DFT results

PET-OMat-S (machine-learned potential) predicts that Ag3Cu3Sn2 (space group Pm) has an average volume per atom of 17.1 A^3/atom. PBEsol gives TaPbS2 (space group P63/mmc) a formation energy per atom of -0.94 eV atom⁻¹. PBEsol predicts that Ga4PAs3 (space group P3m1) has a theoretical E_g^dir of 0.364 eV. Experimentally, Ga4PAs3 (alloy, F-43m) has a band gap of 1.72 eV (film, photoluminescence). WC gives Ni2AgSn (space group Fm-3m) (on the lattice of Ni2PdSn) a density of states at the Fermi level of 0.548 states/eV per atom and a mean magnitude of the group velocity on the Fermi surface of 6.353 10⁵ m/s. optB86b-vdW predicts that Ge2SbInTe5 (space group P3m1) (remark: doubtful: it includes the strain energy of another functional's geometry) has a formation energy per atom of -0.15 eV atom⁻¹. PW91 predicts that Ni6SbSe2 (space group I4mm) has a density of electronic states g(E) within roughly 0.2 eV on either side of the Fermi level of 0.807 states/eV per atom. MACE-MPA-0 (machine-learned potential) gives Hf3Ta2WN6 (space group P-6) (+1.2% uniaxial strain along [1-100]) an average volume per atom of 11.7 A^3/atom. PBEsol predicts that PdPt3S3Te (space group Pm) (remark: without LO-TO splitting) has a highest optical phonon frequency at Γ of 419 cm⁻¹. GW (G0W0@PBE) gives Ca2TiSnO6 (space group Pmm2) a theoretical E_gap of 4.33 eV. PBE+D3(BJ) gives W3MoS8 (space group Imm2) a theoretical E_gap of 0.84 eV. In the lab, Mo0.25W0.75S2 (alloy, P63/mmc) shows an optical gap of 1.9 eV (1 layer, reflectance contrast at room temperature). r²SCAN gives Be4TeSe7 (space group F-43m) a formation energy per atom of -0.35 eV atom⁻¹. rVV10 gives CdHg4Te5 (space group R3m) (remark: doubtful: it includes the strain energy of another functional's geometry) a formation energy per atom of -0.08 eV atom⁻¹. vdW-DF2 predicts that chromium(II,III) fluoride (Cr2F5) (space group C2/c) (no spin) has an average volume per atom of 12.3 A^3/atom. Measurements on Cr2F5 (C2/c) find a volume of 12.85 Å³/atom (diffraction). PBEsol predicts that SnSiO4 (space group P21) (+3.6% shear strain between [100] and [010]) has a nearest-neighbor distance averaged over all atoms of 1.745 Å, a minimum distance from Sn to its nearest neighbors of 1.937 Å and a longest Sn–X distance (X = first-shell neighbor) of 2.183 Å. HSE06@PBE gives Ga5AlAs6 (space group C222) (-2% biaxial strain in the (001) plane) a theoretical E_g^dir of 1.133 eV. PBE gives MnPTe3 (space group C2/m) a theoretical E_gap of 0.00 eV.